First-principles data

Sr2PdO3 (strontium palladium oxide) [Immm, orthorhombic] / HSE06@PBE / calculated bandgap energy 1.9 eV
hcp Ir [P63/mmc], (11-20) surface, 4.1 Å film / PBE / calculated bandgap energy 0.0 eV [observed: bulk Ir (Fm-3m): band gap 0 eV (a metal, no gap)]